defect wurtzite C2HN3: calculated and measured properties

Bulk modulus
- calculated, r²SCAN: 276 GPa
- experiment: 258 GPa (powder, synchrotron X-ray diffraction on decompression)